Computed values

Crystal & Symmetry & System & Method & Remark & Result & experimental value \\
\hline
Zn6S5Se & P3m1 & neutral Zn vacancy (site 2 of 6), 36-atom cell, from the pure elements & PBE & doubtful: it includes the strain energy of another functional's geometry & defect formation enthalpy ΔH_f 2.8 eV & - \\
GeSi4 & C2/m, no. 12 & neutral Si monovacancy (site 2 of 4), 30-atom cell, Si-rich growth conditions & MACE-MPA-0 (machine-learned potential) & - & defect formation enthalpy ΔH_f 2.3 eV & - \\
δ-HfN(001) & - & 11.3 Å thin film & PBE & - & mean distance to the closest neighbouring atom 2.226 Å; film thickness measured between the outermost atomic centers 9.236 Å; shortest nearest-neighbor distance 2.162 Å & - \\
FeSi-type CoSi(001) & - & 13.3 Å thin film & PBE & - & mean distance to the closest neighbouring atom 2.319 Å; film thickness measured between the outermost atomic centers 11.83 Å; shortest nearest-neighbor distance 2.293 Å & - \\
Mo2S3Se & P21/m, no. 11 & - & optB88-vdW & - & calculated energy band gap 0.8 eV & Mo2S3Se (alloy, P63/mmc): optical gap = 1.79 eV (1 layer, photoluminescence) \\
Cs2Ga2Cl3F3 & R3m, no. 160 & - & PBEsol & - & volume 23 Å³/atom & - \\
6H-ZnS & - & - & PW91 & - & calculated largest eigenvalue gap in the neighborhood of the Fermi level 2.255 eV; calculated E_LUMO − E_HOMO 2.255 eV & band gap = 3.84 eV (6H) \\
LaFeSi(100) & P4/nmm, no. 129 & 16.2 Å thin film & revPBE & doubtful: it includes the strain energy of another functional's geometry & surface energy 1.3 J m-2 & - \\
Sn4Se3STe4 & - & sheet & PBE+D3(BJ) & - & E_vac − E_F 5.1 eV & - \\
MgZnO2 & P3m1, no. 156 & - & HSE06@PBE & - & calculated energy band gap 3.6 eV & MgZnO2 (alloy, P63mc): band gap = 4.5 eV (film) \\
WMoC2 & P-3m1 & (10-10) surface, 5.1 Å film & PET-OMat-S (machine-learned potential) & - & surface energy 2.2 J m-2 & - \\
InGaAl2O6 & R3, no. 146 & substitutional N on the O site (3-fold site), x_N = 8.33% & HSE06@PBE & doubtful & calculated largest eigenvalue gap in the neighborhood of the Fermi level 2.275 eV & - \\
In3NP2(11-20) & P3m1, no. 156 & 5.9 Å thin film & HSE06 & - & ionisation energy 5.6 eV & - \\
CuPt-ordered GaAlAs2 & R3m & (11-20) surface, 8.1 Å film & PBE+D3 & - & electron affinity χ 4.1 eV & - \\
Ruddlesden-Popper Ba2PbO4(001) & I4/mmm, no. 139 & 13.4 Å thin film & MACE-MPA-0 (machine-learned potential) & - & surface energy 0.6 J m-2 & - \\
CdZnO2(100) & Pmn21, no. 31 & 8.5 Å thin film & PBEsol+D3(BJ) & - & electron affinity χ 4.8 eV & - \\